{"compound": "monoclinic MnTaO3F", "space_group": "Cc", "method": "HSE06", "volume [Å³ per atom]": 12}
{"compound": "monoclinic Ag2MnGaO4", "space_group": "C2/m", "method": "r2SCAN", "computed smallest direct gap [eV]": 0.62}
{"compound": "tetragonal Zr2MnCo4Sn", "space_group": "I4_1/amd", "method": "PBE", "volume [Å³ per atom]": 15}
{"compound": "Co2VO4", "space_group": "I41/amd", "method": "r²SCAN+U", "energy relative to the most stable decomposition products [meV per atom]": 47}
{"compound": "cubic BaNi3P3", "space_group": "Pm-3n", "method": "r2SCAN", "formation energy from the elements [eV per atom]": -0.7}
{"compound": "Rb2NiFeCl6", "space_group": "P4/mmm", "method": "r²SCAN+U+rVV10", "computed bandgap energy [eV]": 2.1}
{"compound": "hexagonal vanadium monoxide", "space_group": "P-6m2", "method": "r²SCAN+U", "largest atomic magnetic moment [μB]": 1.93, "spontaneous magnetization [T]": 0.00, "FM stabilisation energy against the most favourable competing order [meV per magnetic atom]": -563}
{"compound": "hexagonal HfAuIn", "space_group": "P6_3/mmc", "method": "r2SCAN", "mass per unit volume [g/cm^3]": 13.71, "energy relative to the most stable decomposition products [meV per atom]": 147, "crystal binding energy relative to isolated atoms [eV per atom]": 4.43, "D(E_F) [per eV per atom]": 0.69}
{"compound": "Pt6S5Br2", "space_group": "Imm2", "method": "HSE06+D3", "volume [Å³ per atom]": 20}
{"compound": "monoclinic SrCaFe2O5", "space_group": "Cm", "method": "r²SCAN+U", "net spin moment [μB/atom]": 0.0}
{"compound": "Cr3HC2O2", "space_group": "P-6m2", "method": "PBE", "volume [Å³ per atom]": 8}
{"compound": "orthorhombic LuTeF", "space_group": "Pnma", "method": "r²SCAN+rVV10", "net spin moment [μB/atom]": 0.0}
{"compound": "MnF4", "space_group": "I41/a", "method": "r2SCAN", "net spin moment [μB/atom]": 0.0}
{"compound": "monoclinic Sr2TaMoO6", "space_group": "P2_1/c", "method": "r²SCAN+U", "computed smallest direct gap [eV]": 2.56}
{"compound": "triclinic LiV4O5", "space_group": "P-1", "system": "element: V", "method": "PBEsol+U+V", "mean Hubbard parameter U from linear-response calculations [eV]": 6.13, "linear-response inter-site V averaged over the ligands [eV]": 0.85, "d-orbital contribution to the valence band maximum from PBEsol+U+V [%]": 81}
{"compound": "orthorhombic KB2H7", "space_group": "Pmn2_1", "method": "PBE", "mass per unit volume [g/cm^3]": 0.97, "energy relative to the most stable decomposition products [meV per atom]": 43, "crystal binding energy relative to isolated atoms [eV per atom]": 3.17}
{"compound": "KMg4BiP2", "space_group": "R-3m", "method": "HSE06", "computed bandgap energy [eV]": 1.6}
{"compound": "rhombohedral K3Cu3P2", "space_group": "R-3m", "method": "r2SCAN", "mass per unit volume [g/cm^3]": 3.32, "energy relative to the most stable decomposition products [meV per atom]": -48, "crystal binding energy relative to isolated atoms [eV per atom]": 3.04}
{"compound": "cubic Mn3MoN4", "space_group": "P-43m", "method": "r2SCAN", "volume [Å³ per atom]": 12}
{"compound": "Cd2CrVO6", "space_group": "P21/c", "method": "r2SCAN", "formation energy from the elements [eV per atom]": -2.0}
{"compound": "LiBPO4F", "space_group": "Cc", "method": "r2SCAN", "mass per unit volume [g/cm^3]": 2.55, "energy relative to the most stable decomposition products [meV per atom]": 20, "crystal binding energy relative to isolated atoms [eV per atom]": 5.56}
{"compound": "CoSn(BO3)2", "space_group": "R-3", "method": "r²SCAN+U", "remark": "the magnetic order is undecided", "largest atomic magnetic moment [μB]": 2.66, "spontaneous magnetization [T]": 0.36, "FM stabilisation energy against the most favourable competing order [meV per magnetic atom]": 0.0, "experiment": "saturation moment per atom 0.213 μB (powder, in a saturating field, 1.8 K, saturation magnetization in fields up to 14 T)"}
{"compound": "LuInO3", "space_group": "R3c", "method": "r2SCAN", "volume [Å³ per atom]": 13}
{"compound": "Si", "space_group": "P6122", "method": "r2SCAN", "bulk modulus B_0 [GPa]": 86, "experiment": "Si (diamond, Fd-3m): bulk modulus 98 GPa"}